Simulation summary

Calculations on tetragonal Cu2InGaS4 [I-4] (shear strain of +3.6% between the [001] and [110] directions) with r²SCAN+D3(BJ)-ATM yield a calculated minimum direct energy gap of 0.803 eV. Calculations on cubic TaPtGa [F-43m] with MS2 yield a calculated minimum direct energy gap of 1.018 eV. With HSE06, we obtain for tetragonal TlInSeCl6 [I-4] (-1.6% [001] uniaxial strain) a calculated minimum direct energy gap of 3.137 eV. Calculations on orthorhombic CdZn3O4 [Amm2] (at the lattice parameters of MgZn3O4) with TM yield a calculated minimum direct energy gap of 0.244 eV. In experiments on CdZn3O4 (alloy, P63mc), the band gap is 2.46 eV (film, near-band-edge luminescence). With r²SCAN+rVV10, we obtain for orthorhombic Al3N2P [Imm2] (remark: doubtful: the gap is so narrow that the bands may be crossed or inverted) a calculated minimum direct energy gap of 0.017 eV. Calculations on tetragonal B2PSb [P-4m2] (shear strain of +3.38% between the [110] and [001] directions) with GW (G0W0 from PBE) yield a calculated minimum direct energy gap of 1.172 eV. With PBE0, we obtain for orthorhombic Al2PSb [Pmc2_1] (biaxially strained by +1% in the (001) plane, cell otherwise fixed) a calculated minimum direct energy gap of 2.094 eV. With HSE06, we obtain for orthorhombic Cd3HgS4 [Amm2] a calculated minimum direct energy gap of 1.615 eV. With r2SCAN, we obtain for monoclinic Rb2HfBr4I2 [C2/m] (+2.4% [010] uniaxial strain) a calculated minimum direct energy gap of 3.158 eV. Calculations on tetragonal InAlPAs [P-4m2] (at the lattice parameters of InAlPSb) with PBEsol+D3(BJ) yield a calculated minimum direct energy gap of 0.279 eV. Calculations on SrMg2P2 [I4/mmm] with HSE06 yield a calculated minimum direct energy gap of 1.979 eV. Calculations on YSc2GaN4 [Pm] with HSE06 yield a calculated minimum direct energy gap of 2.833 eV. With QSGW, we obtain for rock-salt BeS a calculated minimum direct energy gap of 5.518 eV. Calculations on rhombohedral Mg2HgZn2Te5 [R3m] with HSE06 yield a calculated minimum direct energy gap of 1.469 eV. Calculations on rhombohedral Al2C3N6 [R-3c] with LDA yield a calculated minimum direct energy gap of 2.803 eV. Calculations on Na5PS [P4/mmm] with r2SCAN yield a calculated minimum direct energy gap of 1.382 eV.